Simulation summary

formula; symmetry; system; theory; remark; result; experimental value
monoclinic Ge3Si3N8; Pm; neutral Ge vacancy defect (site 1 of 3), 28-atom host supercell; PBE0; -; "calculated widest gap near the Fermi level 2.071 eV; net spin moment of the cell 4 μB; largest spin moment on one atom 0.725 μB"; -
orthorhombic GaInS2; Pmn21; neutral In-on-Ga antisite defect, 32-atom host supercell; HSE06@PBE; -; "calculated widest gap near the Fermi level 2.099 eV; calculated gap between filled and empty levels 2.099 eV"; -
anti-Ruddlesden–Popper Ca4As2O; -; -; LDA; -; "calculated widest gap near the Fermi level 1.116 eV; calculated gap between filled and empty levels 1.116 eV"; -
MgCdZn2O4; P3m1; -; HSE06@PBE; -; "calculated widest gap near the Fermi level 1.933 eV; calculated gap between filled and empty levels 1.933 eV"; -
trigonal Zn3SnMg2S3Se3; P31m; As atom occupying a Se lattice site, 1 out of 9; PBE+D3(BJ); doubtful; calculated widest gap near the Fermi level 0.351 eV; -
monoclinic Zn4Cd3MgO8; Cm; neutral Cd self-interstitial, 32-atom host supercell; HSE06+D3(BJ)-ATM; -; "calculated widest gap near the Fermi level 0.837 eV; calculated gap between filled and empty levels 0.837 eV"; -
ReO3-type WO3; -; -; r²SCAN; -; "calculated widest gap near the Fermi level 0.933 eV; calculated gap between filled and empty levels 0.933 eV"; WO3 (P21/c): band gap 2.7 eV (indirect)
monoclinic CuRb3O2; P21/c; -; HSE06; -; "calculated widest gap near the Fermi level 3.092 eV; calculated gap between filled and empty levels 3.092 eV"; -
monoclinic Pb2TeO5; C2/c; -; HSE06@PBE; -; "calculated widest gap near the Fermi level 3.307 eV; calculated gap between filled and empty levels 3.307 eV"; -
monoclinic Y2GeSiO7; Cm; neutral O vacancy defect (site 4 of 5), 33-atom host supercell; PBE0@PBE; -; "calculated widest gap near the Fermi level 5.737 eV; calculated gap between filled and empty levels 5.737 eV"; -
MoCr2Si6; C222; -; WC; -; "calculated widest gap near the Fermi level 0.222 eV; calculated gap between filled and empty levels 0.222 eV"; -
trigonal GaBN2; P3m1; neutral B-on-Ga antisite defect, 36-atom host supercell; HSE06; -; "calculated widest gap near the Fermi level 4.775 eV; calculated gap between filled and empty levels 4.775 eV"; -
MoSSe; Cm; -; PBE0; -; "calculated widest gap near the Fermi level 1.955 eV; calculated gap between filled and empty levels 1.955 eV"; MoSSe (P3m1): optical gap 1.68 eV (film, 1 layer, photoluminescence)
rhombohedral HgMgS2; R3m; Ga atom occupying a Hg lattice site, +1.5% equibiaxial strain in (0001) ∥ cubic {111}, replacing 1 in every 7; PBEsol; -; "calculated widest gap near the Fermi level 0.709 eV; calculated gap between filled and empty levels 0.000 eV"; -
orthorhombic Ti2La2O7; Cmc21; Sc atom occupying a Ti lattice site (5-fold site), 1 out of 8; PBE; -; "calculated widest gap near the Fermi level 2.879 eV; calculated gap between filled and empty levels 0.000 eV"; undoped Ti2La2O7 (monoclinic perovskite, P21): band gap 3.8 eV
monoclinic Mo4S7Se; Pm; As atom occupying a S lattice site (site 2 of 7), 7.14% As doping; GFN1-xTB (tight binding); doubtful: it relaxed to a cell whose proportions differ from the given one's by over 8%; "calculated widest gap near the Fermi level 0.515 eV; calculated gap between filled and empty levels 0.000 eV"; -
ZrHf2S4Te2; -; neutral Zr-on-Hf antisite defect in a sheet, 36-atom host supercell; HSE06@PBE; -; "calculated widest gap near the Fermi level 1.365 eV; calculated gap between filled and empty levels 1.365 eV"; -
rhombohedral InScN2; R-3m; -; PBE0; -; "calculated widest gap near the Fermi level 2.858 eV; calculated gap between filled and empty levels 2.858 eV"; -
cubic Al4Sb3As; P-43m; neutral Sb-on-Al antisite defect, 32-atom host supercell; HSE06@PBE; -; "calculated widest gap near the Fermi level 0.715 eV; calculated gap between filled and empty levels 0.715 eV"; -
2H-WTe2; -; neutral Te vacancy defect, 24-atom simulation cell, +2.4% equibiaxial strain parallel to (0001); PBE0@PBE; -; "calculated widest gap near the Fermi level 1.403 eV; calculated gap between filled and empty levels 1.403 eV"; WTe2 (1T', 6-layer polytype): band gap 0.06 eV (quantum spin Hall monolayer on bilayer graphene/6H-SiC, ARPES)
orthorhombic Cd3SSeTe; Imm2; -; HSE06@PBE; -; "calculated widest gap near the Fermi level 1.226 eV; calculated gap between filled and empty levels 1.226 eV"; -
wurtzite GaN; P63mc; Mn substituting for Ga, 1 in 18; SCAN; doubtful; calculated widest gap near the Fermi level 0.986 eV; undoped GaN (wurtzite, P63mc): band gap 3.5 eV
triclinic Sb4SeTe5; P-1; neutral Sb vacancy defect (next to 2 Se and 4 Te), 30-atom host supercell; PBE+D3; -; "calculated widest gap near the Fermi level 0.220 eV; calculated gap between filled and empty levels 0.000 eV"; -
scheelite-type HfGeO4; -; neutral Hf vacancy defect, 24-atom host supercell; PBE; -; "calculated widest gap near the Fermi level 3.397 eV; calculated gap between filled and empty levels 3.397 eV"; -